Computed values

According to r2SCAN+rVV10, NiFeO2(OH)2 (P1) has a heat of formation of -1.29 eV atom⁻¹. According to PBEsol, InGaTe2 (I4/mcm) has a density of 6.41 g/cc and a density of states at the Fermi energy of 0.10 per eV per atom. At the r2SCAN+U level, NiMnF6 (Pn-3) shows a maximum local magnetic moment of 2.57 Bohr magnetons, a volume magnetization μ0M of 0.60 T and a magnetic energy difference ΔE = E_other − EFM (lowest-energy other order) of 11 meV per magnetic atom. As measured, NiMnF6 (phase not stated) has a saturation moment per atom of 0.569 μB (4.2 K). At the r2SCAN+U level, CsFe2F7 (P4/mmm) shows a calculated Eg (direct) of 3.94 eV. According to the Hubbard-I limit (on PBEsol, with multiplets scaled to measurement), Na2EuScO4 (Cm) has a mean lanthanide oxidation state in the Hubbard-I limit of 3 and a valence-band-to-4f charge-transfer energy of 3.23 eV. At the PBEsol level, TiNi6Al (P4/mmm) shows a mean atomic volume of 11.1 Å^3/atom. At the r2SCAN fit to orders level, Rb6Cr5S8 (I4mm) (transition: Curie) shows a Curie-Weiss temperature from energy mapping of -1599 K. According to r2SCAN, ZrH (Fm-3m) (treated as non-magnetic) has a heat of formation of -0.44 eV atom⁻¹. At the r2SCAN level, cubic LiRhO2 shows a mean atomic volume of 9.5 Å^3/atom. At the a learned potential, which relaxed it where DFT didn't level, NaRh2Ga2Ge2 (P-4m2) shows an equilibrium volume predicted by a machine-learned interatomic potential of 19.17 Å^3/atom, a MLIP formation energy of the MLIP-relaxed structure of -0.217 eV atom⁻¹ and an energy above the hull after geometry optimization with a machine-learning force field alone of 275 meV atom⁻¹. At the r2SCAN level, EuMg2NbN4 (Fmm2) shows a mean atomic volume of 13.4 Å^3/atom. At the PBE level, MgNiB (Pnma) shows a mean atomic volume of 11.2 Å^3/atom. According to r2SCAN+rVV10, Sr(N3)2 (I422) has a density of 2.80 g/cc, a ΔE vs. competing phases of 58 meV atom⁻¹ and an atomization energy per atom of 4.65 eV atom⁻¹. In experiments on Sr(N3)2 (Fddd), the density is 2.73 g/cm³. At the r2SCAN+rVV10 level, KMnO2 (P2_1/m) shows a heat of formation of -2.02 eV atom⁻¹. According to PBE, Sr3La6Co2N9 (I4/mmm) has a maximum local magnetic moment of 1.36 Bohr magnetons, a volume magnetization μ0M of 0.00 T, a Fermi-level spin polarization magnitude of 0.0 % and a magnetic energy difference ΔE = E_other − EFM (lowest-energy other order) of -101 meV per magnetic atom. At the r2SCAN level, Li2ZnO2 (I2_12_12_1) shows a mean atomic volume of 9.8 Å^3/atom. At the r2SCAN+U+rVV10 level, MnBr2 (Pnnm) shows a maximum altermagnetic spin splitting of 0.35 eV and an energy of the lowest non-altermagnetic order relative to the lowest altermagnetic order of 12.5 meV per magnetic atom. According to r2SCAN+rVV10, Li2Al2SeSCl4 (P1) has a mean atomic volume of 23.3 Å^3/atom. At the r2SCAN level, AgAu (I4_1/amd) shows a density of 14.55 g/cc, an atomization energy per atom of 3.22 eV atom⁻¹ and a density of states at the Fermi energy of 0.25 per eV per atom. According to r2SCAN, BaAgSn (P6_3/mmc) has a density of 6.12 g/cc, a ΔE vs. competing phases of 37 meV atom⁻¹, an atomization energy per atom of 3.25 eV atom⁻¹ and a density of states at the Fermi energy of 1.01 per eV per atom. At the r2SCAN+rVV10 level, Nb7C (I4/mmm) shows a heat of formation of -0.15 eV atom⁻¹. At the r2SCAN+rVV10 level, Ca2Y2S5 (Amm2) shows a density of 3.25 g/cc, a ΔE vs. competing phases of 52 meV atom⁻¹ and an atomization energy per atom of 5.57 eV atom⁻¹. At the r2SCAN+U level, Ba3Mn2O8 (R-3m) (metal: Li) shows a reduction limit V_red (vs. Li) of 3.11 V and a Li capacity of the first reduction step of 27 mAh/g. At the r2SCAN level, BaPbBr4 (Pmn2_1) shows a r2SCAN electronic dielectric constant of 4.35. At the r2SCAN level, VCoGa8 (Pm-3m) shows a mean atomic volume of 17.4 Å^3/atom. At the r2SCAN level, KIrF6 (P4_2/m) shows a density of 4.45 g/cc, a ΔE vs. competing phases of 8 meV atom⁻¹ and an atomization energy per atom of 3.79 eV atom⁻¹. According to r2SCAN+rVV10, (C2H8N)2(Br2)Br2 (P-1) has a mean atomic volume of 11.6 Å^3/atom. According to r2SCAN, VMoB2 (Amm2) has a B0 of 308 GPa. According to r2SCAN+rVV10, K2BeP2 (Cmc2_1) has a mean atomic volume of 22.6 Å^3/atom. According to r2SCAN+rVV10, LiBaP (P6_3/mmc) has a density of 3.82 g/cc and an atomization energy per atom of 3.58 eV atom⁻¹. At the r2SCAN level, TiCuSi2 (P4/nmm) shows a heat of formation of -0.43 eV atom⁻¹. At the r2SCAN level, MnCo4B2P (I4/mcm) shows a heat of formation of -0.28 eV atom⁻¹.